formula & symmetry & case & functional & remark & result & measured \\
\hline
Si$_2$CGe & Pmm2 & -2.25% strain applied along the [010] axis & vdW-DF & - & DOS within ~0.2 eV of E$_F$ 0.053 states/eV per atom; uniaxial stress σ (positive in tension) -4.225 GPa & - \\
SnTiO$_3$ & P2$_1$/m & - & LDA & doubtful: it includes the strain energy of another functional's geometry & ΔE$_f$ -2.61 eV atom⁻¹ & - \\
Ta3Nb3Mo2WMn3 & Imm2 & - & LDA & doubtful: it includes the strain energy of another functional's geometry & ΔE$_f$ -0.09 eV atom⁻¹ & - \\
Tl$_2$Pb$_2$S$_3$ & C2/m & (001) in-plane biaxial strain of +2% & r2SCAN+rVV10 & - & length of lattice vector a 14.21 Å; b-axis lattice constant 4.227 Å; c 6.638 Å; ρ 7.672 g/cm3; average nearest-neighbor distance ⟨d$_{NN}$⟩ 2.787 Å; shortest center-to-vertex distance in the Tl coordination polyhedron 2.925 Å & - \\
GaAl$_4$As$_3$P$_2$ & R3m & - & r2SCAN & - & m$_h$* (harmonic average over directions) 0.295 mₑ & - \\
Cs$_3$ClBr$_2$ & P-3m1 & - & TM & - & calculated smallest valence-to-conduction band gap at the same k-point 4.426 eV & - \\
Al$_6$PAs$_5$ & C222 & (001) in-plane biaxial strain of +0.75% & HSE06 & - & calculated E$_{gap}$ 2.04 eV & - \\
InGa5As6 & P31m & -3% uniaxial strain along [11-20] & HSE06 & without LO-TO splitting & highest optical phonon frequency at Γ 279 1/cm & - \\
ordered Zr$_{0.5}$Ti$_{0.5}$O$_2$ & I-4m2 & - & r2SCANh+SOC & - & calculated E$_{gap}$ 3.46 eV & Zr0.5Ti0.5O2 (alloy, Pbcn): band gap 3.65 eV (diffuse reflectance at room temperature) \\
ordered Sn$_{0.125}$Ge$_{0.125}$Si$_{0.75}$ & Pmm2 & [010], [001] shear strain component = +4.5% & GFN1-xTB (tight binding) & doubtful: the gap is so narrow that the bands may be crossed or inverted & calculated E$_{gap}$ 0.12 eV & - \\
CdHg5S2Se4 & P1 & - & MACE-MPA-0 (machine-learned potential) & - & bulk modulus B 42 GPa & - \\
MgBe$_2$Se$_2$S & Cc & - & optB86b-vdW & - & volume per atom 18.9 Å^3/atom & - \\
Sn$_2$O$_3$ & C2/m & - & LDA & - & calculated E$_{gap}$ 1.19 eV & - \\
Ca$_2$AsSb$_2$ & Immm & - & MACE-MPA-0 (machine-learned potential) & without LO-TO splitting & highest optical phonon frequency at Γ 173 1/cm & - \\
MgS$_2$ & Pa-3 & - & PBEsol & - & volume per atom 18.6 Å^3/atom & - \\
CaLaAgCu & F-43m & - & PET-OMat-S (machine-learned potential) & - & v$_L$ (polycrystal) 3.617 km s⁻¹; transverse acoustic velocity v$_T$ in polycrystalline form 1.924 km s⁻¹; Debye temperature derived from elastic moduli 218.7 K & - \\